Calculated properties

| compound | symmetry | system | functional | remark | highest phonon wavenumber at q = 0 (without LO–TO splitting) [cm^-1] | lab value |
|---|---|---|---|---|---|---|
| KInO$_2$ | P$\bar{3}$m1, No. 164 | - | PBEsol | without LO-TO splitting | 466 | - |
| carbon dioxide | R$\bar{3}$m, No. 166 | - | LDA | without LO-TO splitting | 2346 | CO2 (alpha-CO2 (cubic), Pa-3): highest zone-centre phonon 2344 cm⁻¹ (film, 65 K, infrared transmission spectroscopy) |
| hexagonal close-packed titanium | - | - | optB88-vdW | doubtful: differences from other cells or methods may come from unequal k-meshes, smearings or other settings; without LO-TO splitting | 185 | - |
| ordered Ge$_{0.625}$Si$_{0.375}$ | Pm, No. 6 | - | MACE-MPA-0 (machine-learned potential) | without LO-TO splitting | 333 | - |
| tantalum(IV) selenide | R$\bar{3}$m, No. 166 | +2% biaxial strain in the (0001) plane | r2SCAN+D3(BJ) | without LO-TO splitting | 259 | - |
| S1 Sb2 Se1 Te1 | Cc | - | PBEsol | without LO-TO splitting | 294 | - |
| B$_3$PAsSb | Cm, No. 8 | - | PET-OMAD-S (machine-learned potential) | without LO-TO splitting | 757 | - |
| CdAt$_2$ | R$\bar{3}$m, No. 166 | at 1.5 GPa | HSE06+D3 | without LO-TO splitting | 127 | - |
| MgHg3Te4 | Amm2 | - | BEEF-vdW | without LO-TO splitting | 230 | - |
| Ir$_2$CuZn | P4mm, No. 99 | +0.75% uniaxial strain along [100] | HSE06 | without LO-TO splitting | 221 | - |
| ordered In$_{0.25}$Al$_{0.75}$Sb | P3m1, No. 156 | +3% biaxial strain in the (11-20) plane | PBEsol | without LO-TO splitting | 302 | - |
| Cu3N | Pm-3m | - | r2SCAN | without LO-TO splitting | 669 | Cu3N (cubic anti-ReO3, Pm-3m): highest zone-centre phonon 629.1 cm⁻¹ (film, FTIR reflectivity and transmissivity) |
| Co3PdN | Pm-3m | - | PBEsol | without LO-TO splitting | 577 | - |
| Ga2TeS | R3m | - | r2SCAN | without LO-TO splitting | 210 | - |
| carborundum | Imm2, No. 44 | - | PBEsol | without LO-TO splitting | 910 | SiC (3-layer polytype, F-43m): highest zone-centre phonon 795 cm⁻¹ (Raman) |
| Co2B | I4/mcm | +1.6% biaxial strain in the (001) plane, other dimensions held | MACE-MPA-0 (machine-learned potential) | without LO-TO splitting | 461 | - |
| ordered Mg$_{0.5}$Cd$_{0.5}$GeP$_{1.5}$As$_{0.5}$ | P1, No. 1 | +4.5% uniaxial strain along [010] | r2SCAN | without LO-TO splitting | 369 | - |
| TiIrAl$_5$ | P4/mmm, No. 123 | - | HISS | without LO-TO splitting | 377 | - |
| ScAl2 | P6/mmm | - | HSE06 | without LO-TO splitting | 369 | - |
| Ga$_2$AlAsSb$_2$ | P3m1, No. 156 | - | r2SCAN | without LO-TO splitting | 358 | - |
| CaAl2As2 | R-3m | - | PBEsol | without LO-TO splitting | 419 | - |
| ordered Cd$_{0.5}$Hg$_{0.5}$Se$_{0.25}$Te$_{0.75}$ | Pmm2, No. 25 | - | r2SCAN | without LO-TO splitting | 163 | - |
| BaTa2As2O11 | R-3m | +2.4% biaxial strain in the (11-20) plane | PBEsol | without LO-TO splitting | 1026 | - |
| NaSrAlH$_6$ | F$\bar{4}$3m, No. 216 | - | HSE06 | without LO-TO splitting | 1575 | - |
| orthorhombic copper metagermanate | Pmma, No. 51 | -1% biaxial strain in the (001) plane | MACE-MPA-0+D3(BJ) (machine-learned potential) | not the ground state; without LO-TO splitting | 708 | unstrained CuGeO3 (Pmma): highest zone-centre phonon 879 cm⁻¹ (Raman scattering) |
| double perovskite Sr$_2$CrSbO$_6$ | C2/m, No. 12 | - | PBEsol | without LO-TO splitting | 729 | - |
| Y$_5$Mg | P$\bar{6}$m2, No. 187 | - | PBEsol | without LO-TO splitting | 198 | - |
| ordered LaAg$_3$Al$_{0.5}$Ga$_{1.5}$ | P$\bar{6}$m2, No. 187 | on the lattice of Sr2Ag6AlGa3 | PBEsol | without LO-TO splitting | 274 | - |
| LiGaSeS | I212121 | -1.5% biaxial strain in the (001) plane | HSE06 | without LO-TO splitting | 372 | - |
| huanzalaite (magnesium wolframate) | - | +1.6% biaxial strain in the (001) plane | PBEsol | without LO-TO splitting | 888 | unstrained MgWO4 (P2/c): highest zone-centre phonon 917 cm⁻¹ (Raman spectroscopy) |
| delafossite silver aluminium oxide | R$\bar{3}$m, No. 166 | +2.4% biaxial strain in the (10-10) plane | LDA | without LO-TO splitting | 670 | unstrained AgAlO2 (3-layer polytype, R-3m): highest zone-centre phonon 711 cm⁻¹ (powder, Raman) |
| ordered Mg$_{0.25}$Cd$_{0.5}$Zn$_{0.25}$Se | R3m, No. 160 | - | PBEsol | without LO-TO splitting | 299 | - |